First-principles data

Q: What does DFT (r2SCAN) give for YSF (space group R-3m)?
A: The volume is 20 Å3/atom.
When YSF (P63/mmc) is measured, the volume is 19.75 Å³/atom (diffraction).

Task: estimate the DFT (r2SCAN) result for YIr2Si2 (space group Pnma) (no spin).
Answer: volume 16 Å3/atom
Measurements on YIr2Si2 (P4/nmm) find a volume of 16.12 Å³/atom (293 K, diffraction).

Q: What does r²SCAN+rVV10 give for C49 ZrSi2?
A: The volume is 17 Å3/atom.
Experiment gives it a volume of 16.79 Å³/atom (diffraction).

Task: estimate the DFT (r2SCAN) result for AgCuS (space group Cmcm).
Answer: volume 18 Å3/atom
In experiments on it, the volume is 18.00 Å³/atom (diffraction).

Q: What does HSE06+D3 give for Nb6Mo3O18(SeO3)4(SeO4)2 (space group Cm)?
A: The volume is 14 Å3/atom.

Q: What does DFT (r2SCAN) give for MgAl2As2 (space group R-3m)?
A: The volume is 21 Å3/atom.

Task: estimate the DFT (r2SCAN) result for LuFeCoGe2 (space group I-4m2).
Answer: volume 16 Å3/atom

Q: What does DFT (r2SCAN) give for SrTi2Al20 (space group Fd-3m)?
A: The volume is 17 Å3/atom.